Calculated properties

When SrMg2Ir4Si4 (I-42m, tetragonal) is calculated with PET-MAD-S 1.6 (machine-learned potential), the volume is 17.9 Å³/atom.
We ran TM on Ag4SbBi (F-43m, cubic) and found that its volume is 20.4 Å³/atom.
When Hf3Ru2Fe (P4/mmm, tetragonal) (at 12 GPa) is calculated with MACE-MPA-0 (machine-learned potential), the volume is 15.6 Å³/atom.
We ran vdW-DF2 on GaIn4As2Sb3 (I-4m2) (+1% uniaxial strain along [100]) and found that its volume is 35.8 Å³/atom.
We ran DFT-PBEsol on AlNbC2 (P4/mmm, tetragonal) and found that its volume is 10.4 Å³/atom.
When Ga2TeSe4 (I4/m) (-1% uniaxial strain along [001]) is calculated with CAM-B3LYP, the volume is 28.7 Å³/atom.
Experimentally, unstrained C31H27NO (P1) has a volume of 9.54 Å³/atom (293 K, diffraction). When C31H27NO (P1, triclinic) (-1.2% biaxial strain in the (100) plane) is calculated with rVV10, the volume is 9.1 Å³/atom.
When Zr2TiWN4 (C2/m, monoclinic) (-0.5% biaxial strain in the (100) plane) is calculated with PET-OMat-S (machine-learned potential), the volume is 10.9 Å³/atom.
When VW3O8 (Pmmn, orthorhombic) is calculated with DFT (r2SCAN), the volume is 10.8 Å³/atom.
When NbW3Se5Te3 (P3m1) (+1.5% uniaxial strain along [0001]) is calculated with r²SCAN+rVV10, the volume is 23.1 Å³/atom.
When NbCrMo2C2N2 (P-3m1, trigonal) (-1.5% uniaxial strain along [11-20]) is calculated with PET-OMat-S (machine-learned potential), the volume is 10.0 Å³/atom.
When Mg5HgSSe5 (R3) is calculated with DFT (r2SCAN), the volume is 26.1 Å³/atom.
When HfNiAgAl (F-43m) is calculated with hybrid DFT (HSE06), the volume is 15.7 Å³/atom.
We ran DFT-PBEsol on K2TcFCl5 (I4mm, tetragonal) and found that its volume is 23.9 Å³/atom.
We ran DFT (r2SCAN) on Mg6CuGa2 (P-62m) and found that its volume is 18.9 Å³/atom.
As measured, C6H6N2O4S (Cc) has a volume of 10.65 Å³/atom (291 K, diffraction). When C6H6N2O4S (Cc, monoclinic) is calculated with r²SCAN+D3(BJ), the volume is 10.0 Å³/atom.
When TiRu4Ge3 (I4/mmm, tetragonal) is calculated with rev-vdW-DF2, the volume is 14.1 Å³/atom.
We ran N12 on ordered SnS0.2Te0.8 (R-3m, rhombohedral) (at 6 GPa) and found that its volume is 26.7 Å³/atom.
Measurements on ZnCN2 (I-42d) find a volume of 13.16 Å³/atom (293 K, diffraction). When ZnCN2 (P63/mmc, hexagonal) is calculated with PET-OMat-S (machine-learned potential), the volume is 11.0 Å³/atom.
We ran DFT (r2SCAN) on Bi2Te3O10 (C2/c, monoclinic) (-1.5% biaxial strain in the (001) plane) and found that its volume is 15.9 Å³/atom.
We ran WC on LuGeSi (Cmcm, orthorhombic) and found that its volume is 18.8 Å³/atom.
When ordered Sn1.5Ge3.5Pb3 (R3m, rhombohedral) is calculated with DFT-PBEsol, the volume is 31.6 Å³/atom.
Measurements on C5H5NO3S (P21/c) at ambient pressure find a volume of 10.26 Å³/atom (298 K, diffraction). We ran HSE06+D3 on C5H5NO3S (P21/c, monoclinic) (at 3 GPa) and found that its volume is 8.7 Å³/atom.
We ran LAK on Rb2AgBr7 (I4/mmm, tetragonal) and found that its volume is 36.8 Å³/atom.
We ran MACE-MPA-0+D3(BJ) (machine-learned potential) on ZrSnO4 (Pmmm, orthorhombic) and found that its volume is 12.8 Å³/atom.
We ran r²SCAN+rVV10 on PtSnSe3 (P1) (P1 order) and found that its volume is 25.8 Å³/atom.
In experiments on PbSe (Fm-3m) at ambient pressure, the volume is 28.67 Å³/atom (298 K, diffraction). When B2 PbSe (at 6 GPa) is calculated with GFN1-xTB (tight binding), the volume is 21.7 Å³/atom.
We ran DFT-PBEsol on Cu3AgNb4O12 (P1, triclinic) (at 7.5 GPa) and found that its volume is 10.7 Å³/atom.
When Ti3GeSi5 (I4mm) is calculated with SevenNet-l3i5 (machine-learned potential), the volume is 14.6 Å³/atom.
When ordered HfSSe0.5Te0.5 (Cm, monoclinic) (Cm order with 30% unlike pairs) is calculated with rVV10, the volume is 25.9 Å³/atom.
When SbB7P6As2 (P3m1, trigonal) is calculated with DFT (r2SCAN), the volume is 13.7 Å³/atom.
We ran DFT (r2SCAN) on Ni2CuSn2 (P3m1, trigonal) and found that its volume is 15.7 Å³/atom.